DFT results

formula	space group	case	method	remark	result	experiment
monoclinic O2Si	C2/c, monoclinic	Br_O (site 1 of 3), doped with 8.33% bromine	HISS	doubtful	calculated largest gap near EF 3.214 eV	undoped O2Si (P3221): optical gap 9.65 eV (low-loss EELS onset)
orthorhombic Fe11Si	Cmmm, orthorhombic	-	DFT (PBEsol)	-	compression modulus 218 GPa	-
orthorhombic C5CrMo3W	Amm2, orthorhombic	Cu_Cr, 1/5 substitution	r2SCAN meta-GGA	-	substitutional energy 3.37 eV	-
tetragonal Nb3Si2	P4/mbm, tetragonal	Re_Si, 1/12 substitution	SevenNet-0 (machine-learned potential)	-	substitutional energy 2.09 eV	-
hexagonal Se2V	P-6m2, hexagonal	-	PBEsol+DMFT	-	largest screened d-shell local moment in the paramagnetic phase 0.584 μ_B; largest instantaneous d-shell moment m_inst 1.865 μ_B; quasi-particle mass in units of the bare band mass 1.610	-
orthorhombic F7Na2NiV	Imma, orthorhombic	Vac_Na^× (site 1 of 2), 44-site supercell	HSE06 hybrid DFT	not the ground state	calculated occupied-unoccupied gap 0.275 eV; total magnetization of the cell 15 μ_B; maximum local spin moment 1.793 μ_B	-
CdIn5Al2Sb8	I-4	far pair	r2SCAN meta-GGA	-	lattice constant a 9.077 Å; cell length c 26.00 Å; closest separation of the Cd atom pair 7.927 Å	-
rhombohedral AgMnSe2	R3m, rhombohedral	(11-20) facet, 5.5 Å thick film	PET-OMat-S (machine-learned potential)	not the ground state	specific surface energy 0.25 J/m2	-